Calculated properties

We ran r²SCAN+rVV10 on PdS6F2 (C2/m) and found that its mean atomic volume is 19.4 Å^3/atom. We ran rMS-RPBEl on Mg3BN3 (P4/mmm) (-1.5% biaxial strain parallel to (001)) and found that its E_strained − E_unstrained is 4.686 meV atom⁻¹ and its direction-averaged in-plane stress σip (positive for tension) is -4.334 GPa. We ran GFN1-xTB (tight binding) on B2NP (Pmn21) (-0.75% uniaxial strain along [010]) and found that its mean atomic volume is 8.8 Å^3/atom. When T′-phase La2CuO4 is calculated with vdW-DF3-opt1, the density of states within about 0.2 eV of the Fermi energy is 0.131 states/eV per atom. We ran DFT (PBEsol) on Lu2C3N6 (C2/m) and found that its formation energy is -0.83 eV per atom. We ran DFT (PBEsol) on SiC (P42/mnm) (-2% uniaxial strain along [100]) and found that its E_strained − E_unstrained is 4.082 meV atom⁻¹ and its uniaxial tensile stress (negative in compression) is -5.926 GPa. When β-InSe is calculated with optB88-vdW (remark: without LO-TO splitting), the highest-frequency Γ mode without LO–TO splitting is 215 1/cm. Experiment gives it a highest zone-centre phonon of 227 cm⁻¹ (micro-Raman at room temperature). When Zn2SbTe (Amm2) is calculated with hybrid DFT (HSE06), the formation energy is -0.08 eV per atom.